Calculated properties

| Formula | Symmetry | System | Method | Calculated band gap [eV] | observed |
|---|---|---|---|---|---|
| Mo2W3Ta2 | R-3m | (0001) surface plane, film thickness 12.9 Å | HSE06 hybrid DFT | 0.00 | - |
| Nb2TaTiC3 | R3m | (11-20) surface plane, film thickness 6.2 Å | HSE06 hybrid DFT | 0.00 | - |
| ZrSe2 | P63mc | - | HSE06+D3 | 1.12 | ZrSe2 (P-3m1): band gap = 1.2 eV |
| In4PdY5 | P4/mmm | (101) surface plane, film thickness 10.3 Å | HSEsol | 0.00 | - |
| Nb2Ag2Se5S | Amm2 | - | r2SCAN meta-GGA | 0.00 | - |
| La5YAg4 | P4/mmm | (101) surface, 11.0 Å film | HISS | 0.00 | - |
| ZnPtSr | P-6m2 | (11-20) surface plane, film thickness 8.6 Å | DFT (PBEsol) | 0.00 | - |
| InCaN | - | (100) thin film, ~11 Å thick, indexed on the ordered crystal's axes | HSE06 hybrid DFT | 0.00 | - |
| MoSi2 | Pnma | - | HSE06 hybrid DFT | 0.00 | - |
| Pd4SrSi4 | - | (100) thin film, slab thickness of about 8 Å, indexed in the ordered cell, Pd atoms nearest the surface replaced with Pt | SG4 | 0.00 | - |
| AsP | P3m1 | ultrathin sheet, 2 monolayers | v2-sregTM | 1.13 | bulk AsP (alloy, Cmce): band gap = 0.23 eV (FTIR absorption) |
| Pb2Sr7BaTe10 | Amm2 | - | HSE12s | 1.83 | - |
| LaLuO3 | P3m1 | (11-20) surface, 5.6 Å film | HSE06 hybrid DFT | 3.60 | bulk LaLuO3 (perovskite, Pnma): optical gap = 5.6 eV |
| YLu3S4Te2 | C2 | - | B3LYP | 2.90 | - |
| Al4Ag3CuO8 | R-3m | - | HSE06 hybrid DFT | 2.84 | - |
| Ir5V | Cmmm | (100) surface plane, film thickness 7.6 Å | HSE12+SOC | 0.00 | - |